First-principles data

IrCo (P-3m1) by PET-OMat-S (machine-learned potential) → volume 13.0 Å³ per atom
orthorhombic ordered BaLaSb<sub>0.5</sub>As<sub>0.5</sub> (Cmcm) by r²SCAN+SOC → volume 36.3 Å³ per atom
In3GaSb2As2 (Amm2) by HSE06 → volume 31.8 Å³ per atom
orthorhombic PrGeSi (Imma) by PET-OMat-S (machine-learned potential) → volume 22.4 Å³ per atom
orthorhombic Cu<sub>2</sub>CdSiO<sub>4</sub> (Pmn2<sub>1</sub>) by r2SCAN → volume 11.9 Å³ per atom
monoclinic LaAl<sub>3</sub>O<sub>6</sub> (C2/c) by PBEsol → volume 12.9 Å³ per atom
Sc4C2F (R-3m) by PBEsol → volume 14.7 Å³ per atom
tetragonal KHg<sub>4</sub>Bi<sub>2</sub>As (P4/mmm) by r2SCAN (remark: doubtful: it relaxed to a cell whose proportions differ from the given one's by over 8%) → volume 30.9 Å³ per atom
tetragonal ordered ScAs<sub>0.5</sub>Sb<sub>0.5</sub> (P4/mmm) by HSE06 → volume 22.9 Å³ per atom
orthorhombic In<sub>2</sub>SnTeO<sub>8</sub> (Cmmm) by MACE-MPA-0 (machine-learned potential) → volume 12.9 Å³ per atom
Nb5In2 (C2/m) by r2SCAN → volume 19.0 Å³ per atom
hexagonal AuIn (P6<sub>3</sub>/mmc) by r2SCAN → volume 22.3 Å³ per atom
hexagonal ScTi<sub>3</sub>In<sub>3</sub> (P6<sub>3</sub>/m) by MACE-MPA-0 (machine-learned potential) → volume 20.1 Å³ per atom
hexagonal CaYRh<sub>4</sub>Sn<sub>2</sub> (P-6m2) by PBEsol → volume 19.2 Å³ per atom
orthorhombic MgY<sub>3</sub>Pd<sub>2</sub>CuAl<sub>2</sub> (Amm2) by PET-MAD-S 1.6 (machine-learned potential) → volume 20.4 Å³ per atom
tetragonal Rb<sub>2</sub>PdH<sub>4</sub> (P4<sub>2</sub>/mnm) by r²SCAN+D3(BJ) → volume 20.4 Å³ per atom; vs experiment: volume 20.60 Å³/atom (diffraction)
monoclinic Co<sub>2</sub>Pd<sub>3</sub>Ni<sub>4</sub> (C2/m) by SevenNet-0 (machine-learned potential) → volume 12.4 Å³ per atom
monoclinic FePd<sub>2</sub>Ni<sub>6</sub> (C2/m) by PBEsol → volume 11.5 Å³ per atom
rhombohedral Mn<sub>2</sub>ZnC (R-3m) by PET-OMat-S (machine-learned potential) → volume 11.2 Å³ per atom
orthorhombic AuAgIn<sub>2</sub>Te<sub>4</sub> (Fmm2) by PBEsol → volume 32.8 Å³ per atom
HfTe (P-6m2) by PBEsol → volume 22.7 Å³ per atom
Ru2CoAg (P3m1) by PBEsol → volume 13.5 Å³ per atom
monoclinic Sr<sub>2</sub>Ag<sub>2</sub>Zn (C2/m) by HISS → volume 28.3 Å³ per atom
hexagonal ZrNiGa (P-62m) by r2SCAN → volume 15.5 Å³ per atom